{"compound": "InLu on amorphous Al2O3", "method": "r²SCAN", "remark": "a learned potential made the glass", "work function of the separated electrode [eV]": 3.16, "unrelaxed work of separation [J m⁻²]": 2.07}
{"compound": "La2O3(0001) (P-3m1) with a Sc5Si3(0001) (P6_3/mcm) overlayer", "method": "r²SCAN+rVV10", "minimum atom–atom distance between film and substrate [Å]": 2.02, "interface dipole barrier [eV]": 1.41}
{"compound": "zinc-blende InP", "space_group": "F-43m", "method": "r²SCAN+rVV10", "V/N [Å³/atom]": 25, "measured": "volume 25.41 Å³/atom (diffraction)"}
{"compound": "ZrSSe/Mo0.5W0.5Se2 van der Waals heterostructure", "method": "r²SCAN+rVV10", "E_bind [meV/Å²]": 15.7, "interface spacing [Å]": 3.49, "interfacial dipole step ΔV [eV]": 0.0988}
{"compound": "MnS(100) (Fm-3m) with a ZrO2(001) (P4_2/nmc) overlayer", "method": "r²SCAN+rVV10", "ideal work of separation (W_sep) [J m⁻²]": 1.50, "minimum atom–atom distance between film and substrate [Å]": 2.04, "interface dipole barrier [eV]": 0.451}
{"compound": "MoO3(100) (Pnma) with a ZrAl3(101) (I4/mmm) overlayer", "method": "r²SCAN+rVV10", "minimum atom–atom distance between film and substrate [Å]": 1.74, "interface dipole barrier [eV]": -2.31}
{"compound": "Si(110) (Fd-3m) with a BaTe(100) (Fm-3m) overlayer, lattice match 2", "method": "r²SCAN+rVV10", "ideal work of separation (W_sep) [J m⁻²]": 0.636, "minimum atom–atom distance between film and substrate [Å]": 2.73, "interface dipole barrier [eV]": -2.13}
{"compound": "KCl(100) (Fm-3m) with a CrSi2(10-10) (P6_222) overlayer, lattice match 2", "method": "r²SCAN+rVV10", "minimum atom–atom distance between film and substrate [Å]": 2.34}
{"compound": "Pt(111) on TeO2(101) (paratellurite structure)", "method": "r²SCAN+rVV10", "remark": "this method failed a lab check: a work of adhesion's change between two substrates", "separation work [J m⁻²]": 0.920, "W_adh (upper limit 2 × metal surface energy) [J m⁻²]": 0.921, "wetting angle θ [°]": 124}
{"compound": "La2O2S(01-11) (P-3m1) on BiVO4(11-1) (C2/c)", "method": "r²SCAN+rVV10 with HSE06 band edges", "VBO (La2O2S relative to BiVO4) [eV]": 0.796, "CBO (La2O2S relative to BiVO4) [eV]": 1.74}
{"compound": "SrIn2P2(10-10) (P6_3/mmc) with a GaSb(110) (F-43m) overlayer", "method": "r²SCAN+rVV10", "ideal work of separation (W_sep) [J m⁻²]": 0.371, "minimum atom–atom distance between film and substrate [Å]": 2.75, "interface dipole barrier [eV]": 1.03}
{"compound": "LaInO3(100) (Pnma) with a K2SiF6(110) (Fm-3m) overlayer", "method": "r²SCAN+rVV10", "ideal work of separation (W_sep) [J m⁻²]": 0.681, "minimum atom–atom distance between film and substrate [Å]": 2.54, "interface dipole barrier [eV]": -1.40}